Computed values

When a two-dimensional crystal of LaZrBr2 (biaxial strain ε∥ = +1.2%) is calculated with GGA-PBEsol, the density of states within about 0.2 eV of the Fermi energy is 1.191 states/eV per atom.

We ran WC on Ir5Sn7 (I4mm) ((001) plane strained biaxially by -1.5%) (remark: doubtful) and found that its density of states within about 0.4 eV of the Fermi energy is 0.348 states/eV per atom.

We ran PBE+D3 on trigonal Se (P3221) and found that its theoretical min. direct gap is 0.682 eV. Experimentally, it has a smallest direct gap of 1.95 eV (at an unstated temperature).

We ran PBE+D3(BJ) on CuGa5S8 (P-42m) and found that its harmonic mean of the directional hole effective masses is 1.287 m_e.

We ran r²SCAN on Ti6InAlC2 (P4/mmm) and found that its theoretical bandgap energy is 0.00 eV.

We ran GGA-PBE on LiCaP (P-62m) and found that its average volume per atom is 19.6 Å^3/atom.

We ran GGA-PBEsol on Sn3Ge7C2 (Cm) and found that its average volume per atom is 21.7 Å^3/atom.

We ran optB88-vdW on WZrTe4 (P-6m2) and found that its average volume per atom is 29.6 Å^3/atom.